Simulation summary

PBEsol run on NaO3Br (P2_13) finished: calculated smallest direct gap = 4.388 eV
rSCAN run on MoSeTe (P-3m1), 2D sheet, 3L (remark: doubtful) finished: electron affinity = 3.76 eV
LDA run on HfSnTe2S2 (P2/m) finished: density of states within about 0.4 eV of the Fermi level = 0.305 states/eV per atom
PBEsol run on NbTaN2 (P-3m1), (10-10) surface plane, film thickness 10.0 Å finished: surface energy = 2.36 J/m2
r2SCAN+D3(BJ)-ATM run on In2K5Cs7As6 (Pm) (remark: doubtful) finished: hole mass (harmonic mean over directions) = 2.794 m_e
PBE run on Al3AuLa (I4mm), neutral N(i), cell size N_atoms = 25 finished: density of states within about 0.4 eV of the Fermi level = 0.333 states/eV per atom
PBE run on Zr3GeO8 (I-42m), neutral Zr vacancy (8-fold site), 24-atom cell finished: largest spin moment on one atom = 0.349 μB
PBEsol run on orthorhombic WP finished: volume = 14.3 Å³/atom; vs experiment: volume 14.39 Å³/atom (diffraction)
LDA run on TiBr2Cl2 (C2) (remark: doubtful) finished: hole mass (harmonic mean over directions) = 1.301 m_e
PBE run on AlYLuMg (F-43m), (1 1 0) surface plane, film thickness 5.1 Å finished: density of states within about 0.2 eV of the Fermi level = 1.410 states/eV per atom
PBE run on Ta3VNb2N6 (P31m) finished: density of states within about 0.4 eV of the Fermi level = 0.165 states/eV per atom, energy of mixing from Ta2NbN3 and V2NbN3 in the P-62m structure = 0.070 meV/atom
r²SCAN run on Al2Ga3P3As2 (Cm), Ge(Al) (next to 1 As and 3 P), 1 of 6 replaced finished: lattice constant a = 12.97 Å, lattice constant b = 3.937 Å, lattice constant c = 9.638 Å, mean distance from the doped site to its 4 nearest neighbours = 2.446 Å, change in volume per atom = 0.523 %
r²SCAN run on brizziite (NaSbO3) finished: mean electron mass = 0.41 m_e
PBE run on InP finished: calculated band gap = 0.68 eV; vs experiment: band gap 1.35 eV (300 K)
PBE run on AlGa2PAs2 (Imm2), (0 1 0) surface plane, film thickness 4.0 Å finished: ionization energy = 5.32 eV
PBEsol run on NiAs-type CrTe (P6_3/mmc) finished: net moment = 1.70 μB/atom; vs experiment: saturation moment per atom 1.25 μB (0 K)